First-principles data

HfZrC2 [P4/mmm], (1 1 0) slab, 7.0 Å thick layer by PW91 -> E_vac − EF 3.8 eV
NiAg, (110) film, about 8 Å thick, with Cu for the outermost Ag by vdW-DF2 -> E_vac − EF 4.9 eV
TaMo2S5Se [Cm], two-dimensional crystal, 1 layer thick by optB88-vdW (remark: doubtful) -> E_vac − EF 6.1 eV
Ru2Ni2SiGe [P3m1], (11-20) slab, 6.2 Å thick layer by DFT-PBE -> E_vac − EF 4.8 eV
Mn3Sn [P63/mmc], (0001) slab, 6.4 Å thick layer by DFT-PBEsol -> E_vac − EF 4.5 eV
ZrCl [R-3m], two-dimensional crystal, 1 layer thick by PBE+D3(BJ) -> E_vac − EF 3.8 eV
Co2NiSi6 [P-3m1], (10-10) slab, 9.8 Å thick layer by DFT (LDA) -> E_vac − EF 5.2 eV
CsCl-type YCu, (1 1 0) slab, 14.5 Å thick layer by DFT-PBEsol -> E_vac − EF 3.3 eV
Nb2N3 [P-3m1], (10-10) slab, 7.8 Å thick layer by DFT (LDA) -> E_vac − EF 3.5 eV
AgInSn [Cm], (0 1 0) slab, 6.4 Å thick layer by DFT-PBE -> E_vac − EF 4.1 eV
Ti5AlI2 [I4/mmm], sheet, 1 layer by DFT (LDA) -> E_vac − EF 3.9 eV
IrNiCuAl3 [P4mm], (1 1 0) slab, 6.3 Å thick layer by DFT (r2SCAN) -> E_vac − EF 4.9 eV
ScNbInC [P63mc], (10-10) slab, 11.3 Å thick layer by DFT-PBEsol -> E_vac − EF 2.8 eV
hcp Y [P63/mmc], (10-10) surface, 9.3 Å film by DFT-PBE -> E_vac − EF 3.3 eV; vs measured: Y (P63/mmc): work function 3.1 eV (photoelectric measurement)
B2 NiAl [Pm-3m], (1 1 0) slab, 12.3 Å thick layer by DFT-PBEsol -> E_vac − EF 4.8 eV; vs measured: work function 4.81 eV (CsCl structure (B2), (110) face, photoemission low-energy cutoff)
β-Nb2N, (10-10) slab, 4.6 Å thick layer by DFT (r2SCAN) -> E_vac − EF 3.5 eV
MoSi2-type FeAl2 [I4/mmm], (100) surface, 5.9 Å film by DFT-PBEsol (remark: doubtful) -> E_vac − EF 4.2 eV
CdI2-type FeBr2 [P-3m1], sheet, 3 layers by DFT (r2SCAN) -> E_vac − EF 5.2 eV
hexagonal FeTe [P63/mmc], (10-10) slab, 7.1 Å thick layer by DFT (LDA) -> E_vac − EF 4.7 eV; vs measured: FeTe (P4/nmm): work function 4.43 eV (film, 10 layers, (001) face, UPS)
SrAlGe [P-6m2], (11-20) slab, 8.6 Å thick layer by DFT (r2SCAN) -> E_vac − EF 3.8 eV
ε-CoSi, (0 0 1) slab, 11.0 Å thick layer by DFT-PBE -> E_vac − EF 4.5 eV; vs measured: CoSi (P213): work function 4.87 eV (polycrystal)
MnCo2 [P-3m1], (0001) slab, 11.9 Å thick layer by MS2 (remark: doubtful) -> E_vac − EF 4.8 eV
Ti2Cl3Br3 [R3], sheet, 2 layers by optB88-vdW (remark: doubtful) -> E_vac − EF 5.4 eV
TaNbP2 [Imm2], (010) surface, 8.4 Å film by DFT (r2SCAN) -> E_vac − EF 4.8 eV